Calculated properties

Compound; Symmetry; Case; Functional; Volume [Å³ per atom]; measured
ScHf2Fe9; R-3m; -; r2SCAN meta-GGA; 14; -
anatase (TiO2); -; biaxially strained by -1% in the (001) plane; r2SCAN meta-GGA; 11; unstrained TiO2 (I41/amd): volume = 12.01 Å³/atom (diffraction)
A15 Ti3Ir; Pm-3n; -; r2SCAN+SOC; 16; volume = 15.71 Å³/atom (diffraction)
Ag-Ga-Sn compound Ag12Ga3Sn; No. 123; -; r2SCAN meta-GGA; 17; -
Fe2PtPd3Ir2; Pmmm; -; r2SCAN meta-GGA; 14; -
Ta-Nb-W-Ru compound Ta3NbW2Ru2; No. 25; -; HSE06 hybrid DFT; 16; -
hcp Fe; P63/mmc; -; r2SCAN+rVV10; 10; Fe (Im-3m): volume = 11.64 Å³/atom (10 K, diffraction)
YAlGeO5; No. 55; biaxially strained by +1.5% in the (010) plane; r2SCAN meta-GGA; 11; -